In the lab, CoSbS (Pmn21) shows a = 3.608, b = 4.873, c = 5.852 Å (diffraction, on the paper's own axes). In the lab, CoSbS (costibite, Pmn21) at ambient pressure shows a density of 6.89 g/cm³ (calculated from cell, X-ray). DFT-PBEsol predicts that costibite cobalt sulfoantimonide in Pmn2_1 (at 5 GPa) has a lattice parameter a of 3.537 angstrom, a unit cell dimension b of 4.731 angstrom, a c-axis lattice parameter of 5.697 angstrom, a ρ_calc of 7.412 g/cm^3, an average nearest-neighbour interatomic distance of 2.289 angstrom and a shortest S nearest-neighbour distance of 2.219 angstrom.
DFT (LDA) predicts that ScVW in Imma has a net spin moment of 0.00 Bohr magnetons per atom.
PET-MAD-S 1.6 (machine-learned potential) predicts that Y3Si6N11 in P4bm (-1.5% biaxial strain in the (110) plane) has a volume of 11.6 Å³/atom.
DFT-PBEsol predicts that ordered Mg0.5Zn0.5O in R-3m (-3% uniaxial strain along [0001]) has a lattice parameter a of 3.030 angstrom, a c-axis lattice parameter of 14.18 angstrom, a ρ_calc of 5.377 g/cm^3, an average nearest-neighbour interatomic distance of 2.102 angstrom, a shortest O nearest-neighbour distance of 2.093 angstrom and a largest O–ligand distance in the first coordination shell of 2.129 angstrom.
DFT-PBE predicts that ZrGe3O8 in C2/m (at 6 GPa) has a hole effective mass (harmonic mean over directions) of 1.548 m_e.
In the lab, FeAs2 (Pnnm) shows a Debye temperature of 510 K (single crystal, calorimetric, specific heat). DFT (r2SCAN) gives löllingite (iron diarsenide) a Debye temperature (elastic) of 543.4 K.
DFT-PBE predicts that Fe2CoAs3 in Pm has a net spin moment of 0.01 Bohr magnetons per atom.
DFT-PBEsol gives PtPdSi in P3m1 (+1.5% shear strain between [1-100] and [0001]) a computed energy gap of 0.00 eV.
DFT (r2SCAN) gives LiFeAs (lithium iron arsenide) in P4/nmm (on the lattice of LiFeP) a density of states within about 0.2 eV of the Fermi energy of 0.433 states/eV per atom, a spin polarization near the Fermi level of 2.53 % and a highest spin moment of any atom of 2.488 μB.
PBE+D3(BJ) gives matlockite-type SrFBr in P4/nmm (-1% uniaxial strain along [110]) (remark: doubtful) a hole effective mass (harmonic mean over directions) of 1.220 m_e.
vdW-DF-cx gives PbCdSe2 in P3m1 (remark: doubtful) a hole effective mass (harmonic mean over directions) of 0.603 m_e.
Experimentally, TiO2 (P42/mnm) has a band gap of 3.01 eV (rutile). DFT-PBE gives rutile TiO2 in P42/mnm a computed energy gap of 1.86 eV.
PET-OMat-S (machine-learned potential) predicts that β-silver tetraiodomercurate(II) (+1.2% biaxial strain in the (001) plane) has a strain energy per atom of 0.529 meV atom⁻¹ and a mean biaxial stress (tension positive) of 0.167 GPa.
DFT-PBEsol gives WVSe4 in P2_1/c (spins alternating (001) planes) a volume of 18.7 Å³/atom.
mBJ gives K2NiF4 (dipotassium nickel tetrafluoride) in I4/mmm (+1.5% shear strain between [100] and [001]) a net spin moment of 0.00 Bohr magnetons per atom.
DFT (r2SCAN) gives Ba2MoCrO6 in I4/mmm a highest spin moment of any atom of 2.670 μB.